DFT results

With PBEsol, we obtain for TiO$_{2}$(B) (+0.75% [001]/[010] shear strain) an ε$_{s}$ of 31.7. When unstrained TiO2 (rutile, P42/mnm) is measured, the static permittivity is 173 (single crystal, along the principal crystal axis).
With PBEsol, we obtain for Y2VAsO8 in I-4m2 an ε$_{s}$ of 10.6.
Calculations on CsBrF2 in R-3m (+1.5% biaxial strain in the (0001) plane, other dimensions held) with r2SCAN yield an ε$_{s}$ of 7.1.
With PBEsol, we obtain for c-BP (+4.5% [001]/[110] shear strain) an ε$_{s}$ of 9.5. As measured, unstrained BP (F-43m) has a static permittivity of 11.
With r2SCAN+D3(BJ)-ATM, we obtain for NaBC in P6$_{3}$/mmc an ε$_{s}$ of 10.6.
Calculations on thortveitite (Sc2Si2O7) in C2/m (+1% uniaxial strain along [001]) with PBEsol yield an ε$_{s}$ of 10.5.
With PBEsol, we obtain for Cs2OsO2F4 in C2/m (remark: doubtful) an ε$_{s}$ of 8.6.
With PBEsol, we obtain for Ba2AuO2F in R-3m an ε$_{s}$ of 13.8.